DFT results

1. (210) Ni2 Sb1 Zn1 surface [Fm3̄m], spin-unpolarized: r2SCAN meta-GGA E_surf 0.9 J/m²
2. calcium thiosilicate (Ca₂SiS₄) [Pnma]: DD-RSH-CAM theoretical smallest vertical gap relative to the band gap E_g, both from DD-RSH-CAM 0.00 eV
3. Co2 Ga1 Ti1 [Fm3̄m], elements: metals: r2SCAN meta-GGA minimum site-exchange energy of two unlike atoms 1.89 eV
4. YAlO3 [Pnma]: GGA-PBEsol formation energy per atom -3.4 eV atom⁻¹ [experiment: formation enthalpy = -1813.4 kJ/mol (perovskite, 298 K)]
5. In2 Te8 Zn5 [I4̄m2]: r2SCAN meta-GGA density 5.59 g/cc, E_compound − E_competing phases 11 meV atom⁻¹, atomization energy per atom 2.55 eV atom⁻¹
6. (100) K1 Mg3 Na1 O4 surface [P1̄]: r2SCAN meta-GGA E_surf 0.8 J/m²
7. Cd1 Ga2 S2 Se2 [C2]: HSE06+D3 magnetic moment 0.0 Bohr magnetons per atom
8. MAB phase Mn2AlB2 [Cmmm]: r2SCAN meta-GGA shear modulus of elasticity 140 GPa, Young modulus 314 GPa [experiment: shear modulus = 102 GPa (with 9 to 12 vol% of impurity phases, at 300 K, by resonant ultrasound spectroscopy, on a polycrystal), Young's modulus = 243 GPa (with 9 to 12 vol% of impurity phases, at 300 K, by resonant ultrasound spectroscopy, on a polycrystal)]
9. tetragonal SiS2 [I-42d]: B3LYP formation energy per atom -0.7 eV atom⁻¹ [experiment: SiS2 (Ibam): formation enthalpy = -250 kJ/mol (298 K, thermochemical tables)]
10. Ag2 S2 Sn1 Te1 [Cmc2₁], neutral Ag monovacancy: r²SCAN+rVV10 M_tot(with vacancy) − M_tot(pristine) 0.00 μ_B
11. Cu4 Fe1 Ge2 S7 [C2]: r2SCAN meta-GGA shear modulus of elasticity 36 GPa, Young modulus 94 GPa
12. Ge1 K2 S4 Zn1 [I4̄]: DD-r²SCANH with spin-orbit coupling theoretical band gap 4.5 eV
13. Mg2 Y13 [P1̄]: r2SCAN meta-GGA average volume per atom 32 Å³ per atom
14. BaGd2NiO5 [Immm]: r2SCAN meta-GGA compression modulus 140 GPa
15. Bi5 Ir2 O12 [C2/m]: r2SCAN meta-GGA magnetic moment 0.0 Bohr magnetons per atom
16. Al5 V1 [P6₃22]: r2SCAN meta-GGA average volume per atom 15 Å³ per atom
17. Bi1 Br5 Ca4 [Cmmm]: r²SCAN+rVV10 compression modulus 29 GPa
18. ZrTaS4 [P2/m]: r²SCAN+D4 compression modulus 39 GPa
19. NiGa2Te4 [P-3m1]: HSE06 hybrid DFT theoretical band gap 0.9 eV
20. Cd1 O4 Rb6 [P6₃mc]: a fit to the RPA's screening (on r²SCAN's bands) inverse screening length 1.29 Å⁻¹
21. Al1 As1 Ga2 Se3 [P1], start: r²SCAN: G₀W₀@r²SCAN smallest direct energy gap from single-shot GW with r²SCAN orbitals and eigenvalues 2.37 eV, ΔE_g (direct minus fundamental, G0W0 from r²SCAN) 0.02 eV
22. (112̄0) Ga6 Nd1 Ni4 surface [P6̄m2], spin-unpolarized: r2SCAN meta-GGA work function Φ 4.3 eV
23. Li1 O2 Ta1 [P6₃/mmc]: r²SCAN+rVV10 compression modulus 181 GPa
24. manganese fluorosilicate (MnSiF₆) [R3̄]: HSE06 hybrid DFT theoretical band gap 6.9 eV
25. Ca2 Ni6 P3 [P6̄2m]: r2SCAN meta-GGA average volume per atom 14 Å³ per atom
26. Al1 Fe1 Si2 [Cmcm]: GGA-PBEsol magnetic moment 0.0 Bohr magnetons per atom
27. (100) Al4 La1 Ni2 Zn1 surface [Immm], spin-unpolarized: r2SCAN meta-GGA E_surf 1.6 J/m²
28. Ga1 O6 Sc2 V1 [Ibca], ion: Cu, by: interstitial, directions: 1: r²SCAN+U (on a learned potential's structures, which DFT didn't relax again where its forces were small, with any size correction from that potential's own relaxations) copper interstitial migration energy along the most favorable pathway 0.695 eV
29. As1 Ba1 F1 Zn1 [P4/nmm]: r²SCANh theoretical minimum vertical gap between the valence and conduction bands 1.09 eV, density 5.75 g/cc, E_compound − E_competing phases -28 meV atom⁻¹
30. Cu1 La1 Pd2 [I4/mmm]: r2SCAN meta-GGA average volume per atom 19 Å³ per atom
31. (202̄1) Al3 Ni2 Th1 surface [P6/mmm], spin-unpolarized: r2SCAN meta-GGA E_surf 1.8 J/m²
32. Ba1 N1 Nb1 O2 [P4/mmm]: r²SCAN+rVV10 shear modulus of elasticity 128 GPa, Young modulus 316 GPa